{"compound": "BaAgTiRuO6", "space_group": "F-43m", "method": "HSE06", "largest atomic moment [μB]": 1.53, "magnetisation [T]": 0.00, "lead of parallel spins over the best other order [meV per magnetic atom]": -89}
{"compound": "ordered LiBa₂.₅Ca₀.₅N", "space_group": "No. 38", "method": "r²SCAN", "volume [Å³/atom]": 39}
{"compound": "HgF₂", "space_group": "No. 62", "method": "r2SCAN+rVV10", "bulk modulus [GPa]": 103, "measured": "HgF2 (Fm-3m): bulk modulus = 94.4 GPa (powder, high-pressure X-ray diffraction)"}
{"compound": "AlB₃O₆", "space_group": "No. 14", "method": "a learned potential, on a structure that the potential relaxed and DFT didn't", "volume by a learned potential, on a structure that it relaxed and DFT didn't [Å³ per atom]": 9.16, "formation energy by a learned potential, on a structure that it relaxed and DFT didn't [eV per atom]": -2.848, "energy above rivals by a learned potential, on a structure that it relaxed and DFT didn't [meV per atom]": 56}
{"compound": "PaB₂O₅", "space_group": "No. 141", "method": "r²SCAN", "net magnetic moment [μB/atom]": 0.0}
{"compound": "BaMg₅Sb₄", "space_group": "No. 119", "method": "HSEsol", "net magnetic moment [μB/atom]": 0.0}
{"compound": "KOH·2H2O", "space_group": "P4mm", "method": "r²SCAN", "volume [Å³/atom]": 9}
{"compound": "BiPO₄", "space_group": "No. 121", "method": "r²SCAN", "formation energy [eV/atom]": -2.1, "measured": "BiPO4 (monoclinic, P21/c): formation enthalpy = -1173 kJ/mol"}
{"compound": "BaCuO₂", "space_group": "No. 63", "method": "r²SCAN", "largest atomic moment [μB]": 0.57, "magnetisation [T]": 0.00, "lead of parallel spins over the best other order [meV per magnetic atom]": -6}
{"compound": "Y2S3", "space_group": "Pnma", "method": "r2SCAN+rVV10", "formation energy [eV/atom]": -2.4, "measured": "Y2S3 (P21/m): formation enthalpy = -1180 kJ/mol (298 K)"}
{"compound": "CsFeF₅", "space_group": "No. 123", "method": "r2SCAN+U", "formation energy [eV/atom]": -2.5}
{"compound": "AgCoF₃", "space_group": "No. 2", "method": "r2SCAN+U", "computed least direct gap [eV]": 1.91}
{"compound": "Li₃VO₄", "space_group": "No. 74", "system": "NM calculation", "method": "r2SCAN+U", "density [g/cm³]": 2.59}
{"compound": "Tb2PdAg", "space_group": "Fm-3m", "method": "PBE", "remark": "4f moments left out", "net magnetic moment [μB/atom]": 0.0}
{"compound": "BaSr₃NiO₅", "space_group": "No. 160", "method": "r2SCAN+U", "formation energy [eV/atom]": -2.5}
{"compound": "AgCuF₃", "space_group": "No. 74", "method": "r²SCAN", "computed band gap [eV]": 0.0}
{"compound": "Na₃ScO₂(N₃)₂", "space_group": "No. 12", "method": "r²SCAN", "volume [Å³/atom]": 12}
{"compound": "rutile MnO₂", "method": "PBE", "net magnetic moment [μB/atom]": 0.0}
{"compound": "Si₄HBr", "space_group": "No. 10", "method": "optB86b-vdW", "exfoliation energy [meV/Å²]": 15.1}
{"compound": "bytízite (Cu₃SbSe₃)", "method": "r2SCAN+rVV10", "volume [Å³/atom]": 20, "measured": "volume = 20.70 Å³/atom (diffraction)"}
{"compound": "PdTiTeO6", "space_group": "P312", "method": "r²SCAN", "formation energy [eV/atom]": -1.6}
{"compound": "NaMn₂₃O₄₈", "space_group": "No. 65", "method": "r2SCAN+U", "volume [Å³/atom]": 9}
{"compound": "NaCuF₃", "space_group": "No. 62", "system": "bands: r2scan", "method": "r²SCAN", "width W of the frontier d bands [eV]": 1.64, "strongest hopping in the frontier d bands [eV]": 0.260, "dimensions in which the strong hoppings join the ions": 3, "spread of the frontier d orbitals' levels [eV]": 0.56}
{"compound": "BaSbO2(OH)3", "space_group": "P-1", "method": "PBE", "net magnetic moment [μB/atom]": 0.0}
{"compound": "Ra₂SbCl", "space_group": "No. 225", "method": "HSEsol", "computed least direct gap [eV]": 1.85, "density [g/cm³]": 6.99, "energy above competing phases [meV/atom]": 58}
{"compound": "CsAuUTe₃", "space_group": "No. 63", "method": "PBE", "largest atomic moment [μB]": 2.13, "magnetisation [T]": 0.00, "size of the spin polarisation at Fermi level [%]": 0.0, "lead of parallel spins over the best other order [meV per magnetic atom]": 0.0}
{"compound": "Ca₂BN₂(N₃)", "space_group": "No. 12", "method": "r2SCAN+rVV10", "computed least direct gap [eV]": 2.92}
{"compound": "YHfSbO₆", "space_group": "No. 2", "method": "PBEsol", "computed band gap [eV]": 3.4}
{"compound": "HoSBr", "space_group": "No. 59", "method": "HSE06", "remark": "4f levels left out", "computed band gap [eV]": 3.8}
{"compound": "YRuSi", "space_group": "No. 62", "method": "r²SCAN", "formation energy [eV/atom]": -0.9}
{"compound": "RuP₄", "space_group": "No. 15", "method": "r²SCAN", "computed band gap [eV]": 1.2, "measured": "RuP4 (r, CdP4 type, P21/c): band gap = 0.38 eV (powder, 300 to 500 K, thermal gap, twice the resistivity activation energy, resistivity vs temperature)"}
{"compound": "ordered Hf₀.₅Zr₀.₅Zn₃", "space_group": "No. 225", "method": "r²SCAN", "formation energy [eV/atom]": -0.2}